In2Ga2SSe3 (Cm), sheet, 2 layers by PBE+D3(BJ) (remark: doubtful) => ionisation energy 5.6 eV
Pb6S5Se (C2/m), (100) surface, 6.4 Å film by HSE06 hybrid DFT => ionisation energy 4.7 eV
(10-11)-oriented BaCd₂P₂ surface (P-3m1), film 3.4 angstroms in thickness by RPBE => ionisation energy 3.8 eV
(110)-oriented gamma-CuI surface (F-43m), film 6.3 angstroms in thickness by r2SCAN meta-GGA => ionisation energy 5.0 eV [measured: CuI (F-43m): ionisation energy = 5.2 eV]
(0001)-oriented InCu₃O₂ surface (R-3m), film 13.1 angstroms in thickness by WC => ionisation energy 4.3 eV
(110)-oriented zincblende CdTe surface, film 11.7 angstroms in thickness by HSE06 hybrid DFT => ionisation energy 5.8 eV [measured: ionisation energy = 5.8 eV ((110) face)]
InGaO3 (R-3), (0001) surface, 9.4 Å film by DFT (PBEsol) => ionisation energy 6.4 eV
(11-20)-oriented Li₄CdP₂ surface (R-3m), film 6.6 angstroms in thickness by HSE06@PBE => ionisation energy 4.7 eV
(11-20)-oriented Ga₃As₂Sb surface (P3m1), film 6.3 angstroms in thickness by AM05 => ionisation energy 4.8 eV
Al2SeS, Cd substituting for Al (next to 1 Al and 3 S) in a sheet, 7.14% Cd by r²SCAN+D3(BJ) (remark: doubtful) => ionisation energy 6.2 eV
ordered Sn₀.₅Ge₀.₅Se₂, 2D sheet by PBE+SOC => ionisation energy 5.8 eV
(010)-oriented Ta₂O₅ surface (Pmmn), film 6.5 angstroms in thickness by DFT (PBEsol) => ionisation energy 5.6 eV
ordered SnS₁.₅Se₀.₅ (Cm), 2D sheet, number of layers: 2 by PBE0@PBE (remark: doubtful) => ionisation energy 7.0 eV
SiC (P-6m2), 2D sheet, number of layers: 3 by HSE06@PBE => ionisation energy 5.6 eV [measured: SiC (cubic, F-43m): ionisation energy = 7 eV (photoemission threshold)]
AlN, 2D sheet by DFT (PBE) => ionisation energy 5.3 eV
(110)-oriented rutile-type SiO₂ surface, film 5.9 angstroms in thickness by HSE06@PBE => ionisation energy 9.5 eV [measured: SiO2 (amorphous): ionisation energy = 9.4 eV]